DFT results

Au4KRbCs6P4 (space group No. 8) | HSE | calculated minimum direct band gap: 1.377 eV | reciprocal of the direction-averaged inverse hole effective mass: 1.115 m0
AgCo2Ru2 (space group No. 107), on the lattice of Ru2Co2Cu | r²SCAN (remark: doubtful) | B_0: 296 GPa
CuNaSe (space group No. 67), -1% biaxial strain in the (001) plane | AM05 | energy difference ΔE with respect to the unstrained lattice: 0.361 meV per atom | ⟨σ_∥⟩ (tension positive): -0.222 GPa
Sn5SSe9 (space group P3m1) | rVV10 | polycrystalline shear modulus in the Voigt-Reuss-Hill approximation: 17.02 GPa | Young's modulus (Voigt–Reuss–Hill average): 43.94 GPa | stiffness matrix element C11: 93.50 GPa | stiffness matrix element C12: 28.50 GPa | stiffness matrix element C13: 20.74 GPa
CuScTe2 (space group No. 166) | r²SCAN | formation energy from the elements: -0.8 eV atom⁻¹
Hg3Zn5S7Se (space group P3m1) | BEEF-vdW | calculated band gap: 0.5 eV
Co2Np (space group No. 227) | r²SCAN | mean atomic volume: 13 Å3/atom [experiment: volume 14.56 Å³/atom (diffraction)]
cubic perovskite NiTlF3, -2% biaxial strain in the (110) plane | r²SCAN | energy difference ΔE with respect to the unstrained lattice: 5.408 meV per atom | ⟨σ_∥⟩ (tension positive): -3.283 GPa
Zr2N2Te (space group Immm) | LDA | formation energy from the elements: -1.7 eV atom⁻¹
copper metavanadate (space group No. 2) | GGA-PBEsol (remark: doubtful) | electron effective mass m*: 3.17 m0
AlSc4Mg3 (space group No. 123) | r²SCAN | DOS near E_F (about ±0.2 eV): 0.848 states/eV per atom | polycrystalline shear modulus in the Voigt-Reuss-Hill approximation: 36.67 GPa | Young's modulus (Voigt–Reuss–Hill average): 90.78 GPa | stiffness matrix element C11: 81.03 GPa | stiffness matrix element C12: 44.56 GPa | stiffness matrix element C13: 48.98 GPa
AlGa5P4Sb2 (space group No. 25) | PET-OMat-S (machine-learned potential) | polycrystalline shear modulus in the Voigt-Reuss-Hill approximation: 39.47 GPa | Young's modulus (Voigt–Reuss–Hill average): 97.74 GPa | polycrystalline Poisson's ratio ν (Hill average): 0.238 | empirically predicted hardness H_V: 5.960 GPa | longitudinal sound speed in the polycrystalline material: 5.136 km/s | speed of sound (shear waves, polycrystal): 3.011 km/s
Sn2Zn4Rh8CdMg (space group No. 139) | r²SCAN | B_0: 177 GPa
Pb5Si4C3 (space group No. 6) | PET-OMat-S (machine-learned potential) | polycrystalline shear modulus in the Voigt-Reuss-Hill approximation: 11.42 GPa | Young's modulus (Voigt–Reuss–Hill average): 31.16 GPa | polycrystalline Poisson's ratio ν (Hill average): 0.364 | longitudinal sound speed in the polycrystalline material: 2.802 km/s | speed of sound (shear waves, polycrystal): 1.296 km/s | Debye temperature from elastic constants: 150.5 K
InHf4C2As (space group No. 187) | r²SCAN | crystallographic density D_x: 11.55 g/cm^3 | mean nearest-neighbour distance: 2.449 Å | a-axis lattice constant: 3.364 Å | length of lattice vector c: 13.60 Å | average distance from the As site to its 12 nearest neighbors: 3.043 Å
Cr3Cu2SbSe8 (space group No. 166), spins up-up-down | GGA-PBEsol | net spin moment: 0.2 μ_B/atom
Mn6SiC2F6 (space group No. 162) | rev-vdW-DF2 (remark: doubtful) | formation energy from the elements: -1.1 eV atom⁻¹
Cu2Ge2PBi3 (space group No. 5), on the lattice of Cu2Sn2PBi3 | GGA-PBEsol | DOS near E_F (about ±0.2 eV): 0.250 states/eV per atom
pyrochlore lanthanum zirconate | HLE16 (remark: doubtful) | reciprocal of the direction-averaged inverse hole effective mass: 1.781 m0
AlNi4Hf2Mg (space group No. 164), -0.5% biaxial strain in the (10-10) plane | MACE-MPA-0 (machine-learned potential) | energy difference ΔE with respect to the unstrained lattice: 0.626 meV per atom | ⟨σ_∥⟩ (tension positive): -1.356 GPa
trigonal Ge2Bi2Te5 | r2SCAN+rVV10 | mean atomic volume: 31 Å3/atom
RbCsH2 (space group No. 123) | PET-MAD-S 1.6 (machine-learned potential) | formation energy from the elements: -0.2 eV atom⁻¹
NbTa3C4 (space group No. 42) | r2SCAN+rVV10 | DOS near E_F (about ±0.2 eV): 0.797 states/eV per atom
Ni5CoO8 (space group No. 216) | GGA-PBEsol (remark: doubtful) | formation energy from the elements: -0.9 eV atom⁻¹
Bi2RuTiO8 (space group No. 38) | GGA-PBEsol | mean atomic volume: 13 Å3/atom
ZrAl2PbO6 (space group No. 38) | WC (remark: doubtful: it includes the strain energy of another functional's geometry) | formation energy from the elements: -2.7 eV atom⁻¹
K2HgSiSe4 (space group I-42m), on the lattice of K2HgGeSe4 | r²SCAN | reciprocal of the direction-averaged inverse hole effective mass: 1.182 m0 | polycrystalline shear modulus in the Voigt-Reuss-Hill approximation: 11.83 GPa | Young's modulus (Voigt–Reuss–Hill average): 30.31 GPa | stiffness matrix element C11: 38.43 GPa | stiffness matrix element C12: 13.55 GPa
HfZrSe10 (space group Amm2) | r2SCAN+D3(BJ) | a-axis lattice constant: 12.33 Å | unit-cell parameter b: 3.693 Å | length of lattice vector c: 13.75 Å | crystallographic density D_x: 5.617 g/cm^3 | mean nearest-neighbour distance: 2.540 Å | minimum distance from Hf to its nearest neighbors: 2.713 Å
SnAg2SrS3Se (space group No. 4) | evGW0@r2SCAN | absorption edge at α = 10 μm⁻¹: 2.863 eV | spectral reflectance at 589 nm: 21.78 % | index of refraction at 589 nm: 2.750 | k at 589 nm: 0.021 | index of refraction at 193 nm: 2.353 | k at 193 nm: 1.695
Ga2Al3BN6 (space group R3) | SCAN+rVV10 (remark: doubtful: it includes the strain energy of another functional's geometry) | formation energy from the elements: -1.2 eV atom⁻¹
Ga2Ti2Fe (space group No. 127) | GGA-PBEsol | DOS near E_F (about ±0.2 eV): 0.620 states/eV per atom | spin polarisation in the vicinity of the Fermi level: -0.22 % | largest local spin magnetic moment μ_spin: 1.592 μB
Pd3Ru (space group No. 221) | GGA-PBEsol | B_0: 238 GPa